At the GGA-PBEsol level, Zn$_4$ZrP$_2$As$_2$ (P4/mmm, tetragonal) shows an E$_f$ of -0.27 eV/atom.

At the revTPSS level, WMo (P2/m) (remark: doubtful: it includes the strain energy of another functional's geometry) shows an E$_f$ of 0.00 eV/atom.

At the rSCAN level, TiNbFe4 (P63mc) (remark: doubtful: it includes the strain energy of another functional's geometry) shows an E$_f$ of 0.03 eV/atom.

According to LDA, AgTlTe (Pnma, orthorhombic) (remark: doubtful: it includes the strain energy of another functional's geometry) has an E$_f$ of -0.09 eV/atom. Measurements on it find a formation enthalpy of -64 kJ/mol (at 298 K, by electromotive force measurements).

According to r²SCAN, Cr$_3$Mo$_3$Si$_2$ (R32, rhombohedral) (remark: doubtful: it includes the strain energy of another functional's geometry) has an E$_f$ of -0.18 eV/atom.

According to PET-OMAD-S (machine-learned potential), InGaSSe (P$\bar{3}$m1, trigonal) (remark: doubtful: it includes the strain energy of another functional's geometry) has an E$_f$ of -0.51 eV/atom.

According to r2SCAN+rVV10, Bi2SSeTe (R3m, rhombohedral) (remark: doubtful: it includes the strain energy of another functional's geometry) has an E$_f$ of -0.41 eV/atom.

At the rev-vdW-DF2 level, MgPb7S8 (P2/m) shows an E$_f$ of -0.77 eV/atom.

At the GGA-PBE level, Rh$_2$Co$_3$CuNi$_2$ (Fmm2, orthorhombic) shows an E$_f$ of 0.08 eV/atom.

At the GGA-PBE level, In2Si2O7 (C2/m) shows an E$_f$ of -2.25 eV/atom.

According to LDA, ScIn$_2$GaO$_6$ (R3, rhombohedral) has an E$_f$ of -2.48 eV/atom.

According to LDA, a sheet of Mn4Se3Te (Amm2) (1 layer) (remark: doubtful: it includes the strain energy of another functional's geometry) has an E$_f$ of -0.13 eV/atom.

According to MACE-MPA-0+D3(BJ) (machine-learned potential), Sn$_3$SiGe$_2$C$_6$ (Cm, monoclinic) has an E$_f$ of 0.49 eV/atom.

At the GGA-PBEsol level, HfNbW4Zr2Si8 (Pm) shows an E$_f$ of -0.44 eV/atom.

At the GGA-PBEsol level, GeTe (Pnma, orthorhombic) (remark: doubtful: it includes the strain energy of another functional's geometry) shows an E$_f$ of -0.09 eV/atom. In the lab, GeTe (R3m) shows a formation enthalpy of -32.64 kJ/mol (298 K).

At the GGA-PBEsol level, ZrTi (P$\bar{3}$m1, trigonal) shows an E$_f$ of 0.05 eV/atom.

At the MACE-MPA-0 (machine-learned potential) level, Al$_3$InGa$_4$As$_8$ (R3m, rhombohedral) shows an E$_f$ of -0.38 eV/atom.

According to GGA-PBEsol, CoPdSi2 (P21) (remark: doubtful: it includes the strain energy of another functional's geometry) has an E$_f$ of -0.52 eV/atom.

According to GGA-PBEsol, Pb2SSe (R-3m) has an E$_f$ of -0.54 eV/atom.

At the revPBE level, Sc2ZnGeO6 (R3) (remark: doubtful: it includes the strain energy of another functional's geometry) shows an E$_f$ of -2.35 eV/atom.

According to GGA-PBEsol, BaPbSSe (R3m, rhombohedral) (remark: doubtful: it includes the strain energy of another functional's geometry) has an E$_f$ of -1.29 eV/atom.

According to PET-OMAD-S (machine-learned potential), Zn3CdTe4 (P-43m) has an E$_f$ of -0.39 eV/atom.

At the SCAN level, NbSe$_2$ (P6$_3$/mmc, hexagonal) (remark: doubtful: it includes the strain energy of another functional's geometry) shows an E$_f$ of -0.91 eV/atom.

According to WC, MnP-type PdSi (Pnma, orthorhombic) has an E$_f$ of -0.59 eV/atom. When it is measured, the formation enthalpy is -57.8 kJ/mol.